DFT results

Task: estimate the MACE-MPA-0 (machine-learned potential) result for NbScGe (P4/nmm).
Answer: volume per atom 18.9 A^3/atom

Q: What does r²SCAN give for PtZn2Al (Pmmn)?
A: The volume per atom is 14.2 A^3/atom.

Q: What does GGA-PBEsol give for SnZnP2 (P-4m2)?
A: The volume per atom is 22.3 A^3/atom.

Q: What does r²SCAN+rVV10 give for Ba3Ga4O9 (R-3m)?
A: The volume per atom is 12.6 A^3/atom.

Task: estimate the rVV10 result for Pt2SnHfSe8 (P2/m) (-1.2% [100] uniaxial strain).
Answer: volume per atom 24.3 A^3/atom

Q: What does r²SCAN give for Fe6Al3VSi2 (Cmmm)?
A: The volume per atom is 11.0 A^3/atom.

Task: estimate the r²SCAN result for NbFr2OF5 (I4mm).
Answer: volume per atom 23.0 A^3/atom

Task: estimate the GGA-PBEsol result for Pb2ZnBeN4 (I-4).
Answer: volume per atom 13.1 A^3/atom

Task: estimate the GGA-PBEsol result for InAl4P2Sb3 (Cm).
Answer: volume per atom 26.1 A^3/atom

Q: What does r²SCAN+rVV10 give for CsCl-type CoSc?
A: The volume per atom is 15.3 A^3/atom.
When it is measured, the volume is 15.55 Å³/atom (diffraction).

Q: What does OFR2 give for sinoite (Si2N2O) ((100) plane strained biaxially by +1.6%)?
A: The volume per atom is 12.2 A^3/atom.
In experiments on unstrained Si2N2O (Cmc21), the volume is 11.76 Å³/atom (diffraction).

Q: What does HSE06+D3(BJ) give for NbSn3S8 (P-3m1)?
A: The volume per atom is 21.3 A^3/atom.

Q: What does PET-OMAD-S (machine-learned potential) give for AgPS (Pnma)?
A: The volume per atom is 20.1 A^3/atom.

Task: estimate the PET-OMat-S (machine-learned potential) result for AlGa2BAs4 (P3m1).
Answer: volume per atom 21.2 A^3/atom

Q: What does r²SCAN+D3(BJ) give for Ba2H3Br (P-3m1)?
A: The volume per atom is 21.4 A^3/atom.
When it is measured, the volume is 21.56 Å³/atom (diffraction).

Task: estimate the r²SCAN result for InTi (P4/mmm).
Answer: volume per atom 19.0 A^3/atom